Simulation summary

cubic AlPt4Ta [F-43m] was studied in HSE06 (remark: without LO-TO splitting), where its top zone-centre optical mode equals 309 1/cm.
Within optB88-vdW, tetragonal Al4Hf2La [I4/mmm] (using the LaNb2Al4 cell parameters) is found to have an electronic density of states near the Fermi level (within about 0.2 eV) of 0.865 states/eV per atom.
Within PET-OMAD-S (machine-learned potential), rhombohedral Al6AsBP6 [R3m] is found to have a volume of 19.5 Å^3/atom.
Au2ZnGeTe4 [I-42m] was studied in PBEsol, where its volume equals 29.5 Å^3/atom.
Within r²SCAN, monoclinic Cd2MgSe2Te2Zn [Cm] is found to have a mean nearest-neighbour (NN) distance of tellurium for a coordination number of 4 of 2.756 Å and a mean nearest-neighbour (NN) distance of selenium for a coordination number of 4 of 2.622 Å.
tetragonal BNbO4 [I-4] was studied in SCAN, where its volume equals 17.6 Å^3/atom. In the lab, BNbO4 (I41/amd) shows a volume of 8.81 Å³/atom (diffraction).
rhombohedral N3Rb [R-3m] was studied in PET-OMAD-S (machine-learned potential), where its bulk modulus K equals 16 GPa. When N3Rb (I4/mcm) is measured, the bulk modulus is 24 GPa.
Nb4W5 [P-3m1] was studied in HSE06, where its calculated E_gap equals 0.00 eV.
monoclinic BrC3N [P21/m] was studied in PET-MAD-S 1.6+D3(BJ) (machine-learned potential), where its VRH shear modulus G equals 5.57 GPa, its Young's modulus E in the Hill approximation equals 14.53 GPa and its Poisson's ratio (Voigt–Reuss–Hill average) equals 0.305.
cubic Cu3PS4 [P-43m] was studied in PET-MAD-S 1.6 (machine-learned potential), where its longitudinal sound velocity vl (polycrystalline) equals 5.531 km s⁻¹, its polycrystalline shear wave velocity equals 2.866 km s⁻¹ and its θD from elastic constants equals 370.0 K.
Within PBEsol, orthorhombic Nb5V [Cmmm] (P = 7.5 GPa) is found to have a volume of 16.2 Å^3/atom.
Within vdW-DF3-opt1, tetragonal Mo5NbW2 [P-4m2] is found to have an electronic density of states near the Fermi level (within about 0.4 eV) of 0.679 states/eV per atom.
Within HSE06, tetragonal I5Rb2STa [I4mm] is found to have a ρ of 4.465 g/cc, an average nearest-neighbour interatomic distance of 2.958 Å, a cell parameter a of 8.082 Å, a c-axis length of 11.60 Å and a first-shell ⟨d⟩ at the I site of 2.840 Å.
orthorhombic As2Ga3N [Imm2] was studied in rev-vdW-DF2, where its electronic density of states near the Fermi level (within about 0.2 eV) equals 0.034 states/eV per atom.
Within PBEsol, orthorhombic Cu2SnTe3 [Imm2] is found to have a lowest Γ-point phonon frequency excluding acoustic modes (imaginary reported as negative) of 45.41 1/cm.
Within MACE-MPA-0+D3(BJ) (machine-learned potential), monoclinic AlAs2Ga2In2P3 [Cm] is found to have a bulk modulus K of 78 GPa.
monoclinic ClHNa2O [P21/m] was studied in PBEsol (remark: without LO-TO splitting), where its top zone-centre optical mode equals 3624 1/cm.
Within PBEsol+DMFT, rhombohedral Ni2O6SbSc [R3] (biaxial ε∥ = -1%, (11-20) plane) (remark: not the ground state) is found to have a largest persistent d-electron local moment in the paramagnet of 1.884 Bohr magnetons and a largest instantaneous d-shell moment m_inst of 1.919 Bohr magnetons.
coesite (O2Si) (biaxial ε∥ = -0.5%, (010) plane) was studied in r²SCAN, where its ε(0) equals 5.1. When unstrained O2Si (amorphous, quartz glass) is measured, the static permittivity is 3.8.
AlCSc2 MAX phase was studied in PBEsol, where its electronic density of states near the Fermi level (within about 0.2 eV) equals 0.648 states/eV per atom.
Within MACE-MPA-0 (machine-learned potential), NTi2Zn MAX phase (ε_[1-100] = -2.4%, uniaxial) is found to have a volume of 13.3 Å^3/atom.
Within SevenNet-0 (machine-learned potential), trigonal Si2Sn [P3m1] (biaxial ε∥ = +1.2%, (0001) plane) is found to have an E_strain of 2.282 meV per atom and a mean in-plane stress σ∥ (positive = tensile) of 1.208 GPa.
hexagonal H3PdRb [P63/mmc] was studied in HSE06, where its lowest Γ-point phonon frequency excluding acoustic modes (imaginary reported as negative) equals -956.2 1/cm.
Within PBEsol, tetragonal O3RuSr [I4/mcm] (biaxial ε∥ = -1%, (110) plane) is found to have a total magnetic moment per atom of 0.30 Bohr magnetons per atom. As measured, unstrained O3RuSr (perovskite) has a saturation moment per atom of 0.32 μB (approximate, ground state).
Within optB86b-vdW, tetragonal CaGa6Ni [P4/mmm] (using the CaAuGa6 cell parameters) is found to have an electronic density of states near the Fermi level (within about 0.2 eV) of 0.389 states/eV per atom.
cubic MnRu2Sb [Fm-3m] was studied in r²SCAN, where its total magnetic moment per atom equals 1.02 Bohr magnetons per atom.
Within PBEsol, triclinic LaO4Y [P1] is found to have an average electronic part of the relative permittivity of 4.375 and a mean long-wavelength refractive index of 2.092.
CoNi2 [Fmmm] was studied in EAM (force field), where its volume equals 11.0 Å^3/atom.
Within r²SCAN, beta-As2Co2O7 [C2/m] (remark: without LO-TO splitting) is found to have a top zone-centre optical mode of 993 1/cm.
orthorhombic Al2S3SeSn2 [Fmm2] was studied in MACE-MPA-0 (machine-learned potential), where its volume equals 24.6 Å^3/atom.
Si4GeSn3 [Amm2] was studied in LDA (remark: without LO-TO splitting), where its top zone-centre optical mode equals 443 1/cm.
Pb2SiGe2 [Cm] was studied in r²SCAN, where its electronic density of states near the Fermi level (within about 0.2 eV) equals 0.143 states/eV per atom, its VRH shear modulus G equals 25.68 GPa, its Young's modulus E in the Hill approximation equals 65.45 GPa, its Poisson's ratio (Voigt–Reuss–Hill average) equals 0.274, its longitudinal sound velocity vl (polycrystalline) equals 3.489 km s⁻¹ and its polycrystalline shear wave velocity equals 1.946 km s⁻¹.